DFT results

compound	space group	system	functional	remark	result	experiment
trigonal Hf₃CoNi₂Si₃	P3m1	uniaxial strain ∥ [0001]: +4.5%	SevenNet-0 (machine-learned potential)	-	average volume per atom 16.4 Å³/atom	-
CaGe2Te3	Immm	-	r²SCAN	-	crystallographic density Dx 5.436 g/cc; average distance from each atom to its closest neighbor 3.010 angstrom; unit-cell parameter a 4.326 angstrom; unit cell dimension b 6.109 angstrom; cell parameter along the c axis 13.13 angstrom; average nearest-neighbor distance at the 6-coordinate Ge site 3.039 angstrom	-
monoclinic SrCa₂YTe₄	P2/m	-	r2SCAN+SOC	-	density of states within about 0.2 eV of the Fermi energy 0.305 states/eV per atom	-
tetragonal KNaMnH₆	P4₂/mmc	-	r²SCAN	-	maximum local spin moment 2.413 μ_B	-
tetragonal silica	I4₁/amd	uniaxial strain ∥ [100]: +0.5%	r²SCAN	-	average volume per atom 20.0 Å³/atom	unstrained SiO2 (P3121): volume 12.56 Å³/atom (diffraction)
orthorhombic Sn₂Si₂CGe₃	Cmm2	shear strain of +3% between the [001] and [010] directions	r²SCAN	-	average distance from each atom to its closest neighbor 2.231 angstrom; minimum first-shell distance around Sn 2.296 angstrom; largest Sn–ligand distance in the first coordination shell 2.599 angstrom	-
hexagonal La₆CoSn₂	P-62m	-	LDA	doubtful: it includes the strain energy of another functional's geometry	formation energy from the elements -0.39 eV atom⁻¹	-
trigonal Mg₂BeCd₃Se₆	P3m1	-	r²SCAN	-	crystallographic density Dx 4.611 g/cc; average distance from each atom to its closest neighbor 2.522 angstrom; unit-cell parameter a 4.176 angstrom; cell parameter along the c axis 20.71 angstrom; avg. 1NN shell distance (Se site) 2.573 angstrom	-
trigonal Hf₂Sn₃S₆Se₄	P3m1	under 2 GPa pressure	PET-MAD-S 1.6+D3(BJ) (machine-learned potential)	-	average volume per atom 22.6 Å³/atom	-
tetragonal CoCu₃Ni₄	P4/mmm	fixed CoPt₃Ni₄ cell	r²SCAN	-	average distance from each atom to its closest neighbor 2.557 angstrom; average nearest-neighbor distance at the 12-coordinate Cu site 2.624 angstrom	-
orthorhombic BaYCuS₂Te	Cmcm	fixed BaLaCuS₂Te cell	SCAN0	-	calculated band gap 2.32 eV	-
triclinic C₁₅H₂₆O₃S	P1	-	rVV10	-	average volume per atom 8.1 Å³/atom	volume 8.56 Å³/atom (293 K, diffraction)
orthorhombic Fe₃PtPd₄	Pmmm	-	PBEsol	-	magnetic moment 1.33 μB per atom	-
tetragonal Hf₄Fe₂IrRh	P4/mmm	-	PBEsol	-	magnetic moment 0.22 μB per atom	-
orthorhombic HfAlGe	Cmcm	biaxial ε∥ = -1.5%, (001) plane	LDA	-	density of states within about 0.2 eV of the Fermi energy 0.422 states/eV per atom; E(ε) − E(0) 4.015 meV/atom; average in-plane normal stress (+ tensile, − compressive) -2.494 GPa	-
cubic RbKCu₂H₄	F-43m	-	r²SCAN	-	average volume per atom 14.1 Å³/atom	-